{"compound": "MgCdZn2Se4", "space_group": "Amm2, no. 38", "method": "GGA-PBEsol", "volume per atom [Å3/atom]": 26.1}
{"compound": "Pd3Pt3Si2", "space_group": "Pmmm", "method": "r²SCAN+rVV10", "N(E) within ~0.2 eV of EF [states/eV per atom]": 0.306}
{"compound": "Ga2AlN3", "space_group": "Immm", "system": "-2% uniaxial strain along [100]", "lab value": "Ga2AlN3 (alloy, P63mc): band gap = 4.09 eV (film, photoluminescence peak)", "method": "HSE06@PBE", "computed lowest direct bandgap [eV]": 2.751}
{"compound": "6H-SiC", "lab value": "electron mass = 0.69 m_e (6H)", "method": "GLLB-SC", "remark": "doubtful: the k-points may have missed a band edge, or a crossing of bands", "electron effective mass m* [m_e]": 0.60}
{"compound": "ScCu2InO4", "space_group": "C2/m, no. 12", "method": "B3LYP", "computed VBM–CBM gap [eV]": 3.08}
{"compound": "Ba2MnSeO6", "space_group": "R-3m, no. 166", "method": "PBE+U", "magnetic moment [Bohr magnetons per atom]": 0.00}
{"compound": "HfTaN2", "space_group": "P-3m1, no. 164", "method": "PET-OMat-S (machine-learned potential)", "E_form [eV/atom]": -1.17}
{"compound": "Sr3Hf2SnO9", "space_group": "P4/mmm", "method": "r²SCAN", "unit-cell edge length a [Å]": 4.099, "cell parameter along the c axis [Å]": 12.24, "ρ [g/cc]": 7.123, "mean nearest-neighbour distance [Å]": 2.210, "shortest Sn–neighbor distance in the first coordination shell [Å]": 2.023, "longest Sn–X distance (X = first-shell neighbor) [Å]": 2.050}
{"compound": "Ca2HfZrO6", "space_group": "P4/mmm, no. 123", "method": "PW91", "electron effective mass m* [m_e]": 0.52}
{"compound": "In3BP4", "space_group": "P-43m, no. 215", "method": "MS2", "hole eff. mass (directional harmonic avg.) [m_e]": 0.496}
{"compound": "W3NbS4Se4", "space_group": "P3m1", "method": "PBE+D3(BJ)", "volume per atom [Å3/atom]": 18.8}
{"compound": "Ni2Ti2N3F3", "space_group": "R3, no. 146", "system": "+2% equibiaxial strain in (0001), other strain components zero", "method": "GGA-PBE", "mean nearest-neighbour distance [Å]": 1.989, "shortest Ti–neighbor distance in the first coordination shell [Å]": 1.942, "longest Ti–X distance (X = first-shell neighbor) [Å]": 2.099}